Simulation summary

Cu2BeSnSe4 (space group I-4) by r2SCAN => effective mass of electrons 0.13 m_0
TlCaScBr6 (space group P-31c) by r²SCAN+rVV10 => hole effective mass mh* in the (001) plane 0.77 m_0, hole mass parallel to the c-axis 0.74 m_0
La2AlSb4 (space group P-4m2) by r²SCAN+rVV10 => volume-normalised absorption cross-section of a small spherical particle in water over 400–700 nm 11 μm²/μm³, volume-normalised absorption cross-section of a small spherical particle in water over 700–1350 nm 7.9 μm²/μm³
Sn3Se2S2 (space group C2/m) by r²SCAN+rVV10 => Pugh ratio (K/G) 1.85, speed of longitudinal sound waves 3.36 km s⁻¹, shear wave velocity 1.88 km s⁻¹, mean sound velocity vm 2.10 km s⁻¹, Debye temperature θD 212 K, glass limit of κ_lat 0.46 W m⁻¹ K⁻¹
WMoTe3Se (space group P-6m2) by r²SCAN+rVV10 => tungsten 5d occupation number per atom 5.2, DOS-weighted average of E − E_VBM over occupied W 5d states -2.45 eV, molybdenum 4d occupation number per atom 5.3, DOS-weighted average of E − E_VBM over occupied Mo 4d states -2.80 eV, tellurium 5s occupation number per atom 1.8, DOS-weighted average of E − E_VBM over occupied Te 5s states -11.40 eV
CrNp2S6 (space group P2_1/c) by r2SCAN => theoretical bandgap energy 0.00 eV
Cu2FeGeS4 (space group Pmn21) by r2SCAN => maximum spin moment within an atomic sphere 3.21 μ_B, min E(other magnetic orders) − min E(altermagnetic orders) -6.6 meV per magnetic atom [experimental value: Cu2FeGeS4 (I-42m): ordered moment 3.5 μB (for Fe, give or take 0.3, at 4.2 K, by neutron diffraction, on a powder)]
Ca8Mg2Ni (space group C2/m) by r2SCAN => Ni atomic magnetic moment μ(Ni) -0.11 μ_B
Lu3AlO6 (space group R-3) by r²SCAN shifted to the HSE06 gap => long-wavelength limit of the optical refractive index n∞ 1.90, high-frequency dielectric constant 3.61, optical constant n at 589 nm 1.92, birefringence Δn at long wavelengths 0.006, optical birefringence at 589 nm 0.006, Abbe's number 55
Ni6ZnB2 (space group Immm) by r2SCAN => width of the hyperbolic region 0.00 eV, ⟨ε2^inter⟩ (800–2500 nm) 58
KBiVBr6 (space group P-31c) by r²SCAN+U+rVV10 => electron DOS effective mass 4.0 m_0, effective density of states in the conduction band at 300 K 2e+20 cm⁻³, energy distance to the next-lowest conduction band with the same spin orientation 0.00 eV, energy separation to the opposite-spin conduction band minimum 0.04 eV, effective mass (holes) 11 m_0, hole density-of-states effective mass 5.0 m_0
ZrIrP (space group Pnma) by HSE06 => theoretical energy gap including spin-orbit interaction 0.00 eV
Sc2Pt5Zn (space group Pbam) by r2SCAN => R(450 nm) 63 %, R(550 nm) 63 %, R(633 nm) 62 %, R(650 nm) 62 %
Mg2SnTa2O8 (space group C2/c) by r2SCAN => E_hull 100 meV/atom, cohesive energy per atom 6.24 eV per atom, theoretical density 6.71 g cm⁻³, spin-orbit-corrected formation energy per atom -2.751 eV per atom
KTl2AgCl4 (space group Imma) by r²SCAN+rVV10 => potassium 3p occupation number per atom 6.0, DOS-weighted average of E − E_VBM over occupied K 3p states -12.20 eV, thallium 6s occupation number per atom 1.9, DOS-weighted average of E − E_VBM over occupied Tl 6s states -3.68 eV, thallium 6p occupation number per atom 0.8, silver 4d occupation number per atom 9.9
MgC20N2F28 (space group P-1) by r²SCAN+rVV10 => carbon 2p occupation number per atom 2.0, DOS-weighted average of E − E_VBM over occupied C 2p states -6.86 eV, nitrogen 2p occupation number per atom 4.0, DOS-weighted average of E − E_VBM over occupied N 2p states -3.01 eV, fluorine 2p occupation number per atom 5.1, DOS-weighted average of E − E_VBM over occupied F 2p states -6.59 eV